Simulation summary

Calculations on Al₄GeIr₅ (P4/mmm) with DFT-r2SCAN yield a volume of 13.7 Å³/atom.
With PBEsol+D3, we obtain for HgSe (P42/mnm) a volume of 29.8 Å³/atom. Experiment gives HgSe (F-43m) a volume of 27.98 Å³/atom (diffraction).
With DFT-HSE06, we obtain for BiK₂Na (P6₃/mmc) ((0001) plane strained biaxially by -1%) a volume of 39.2 Å³/atom.
With DFT-PBEsol, we obtain for CNNbTi (P2/m) a volume of 10.2 Å³/atom.
With SevenNet-0 (machine-learned potential), we obtain for Ga₂O₆Pb₃ (I4/mmm) a volume of 14.6 Å³/atom.
Calculations on B₄TaV (P6/mmm) with DFT-PBEsol yield a volume of 8.4 Å³/atom.
Calculations on Al₆Co₄NbTa (I4/mmm) ((100) plane strained biaxially by -1%) with r2SCAN+SOC yield a volume of 12.8 Å³/atom.
Calculations on CsCuSe (Cmcm) (+2.4% [100] uniaxial strain) with DFT-HSE06 yield a volume of 38.3 Å³/atom.
With DFT-PBEsol, we obtain for MnPtBr6 (R-3) a volume of 25.0 Å³/atom.
Calculations on AlAsGa₃Sb₃ (Cm) with DFT-r2SCAN yield a volume of 27.4 Å³/atom.
With r2SCAN+rVV10, we obtain for GeIrPtSi (Pmn2₁) a volume of 15.1 Å³/atom.
With PBEsol+D3, we obtain for wurtzite zinc sulfide ((101̄0) plane strained biaxially by +2%) a volume of 19.5 Å³/atom. In the lab, unstrained ZnS (P63mc) shows a volume of 19.81 Å³/atom (diffraction).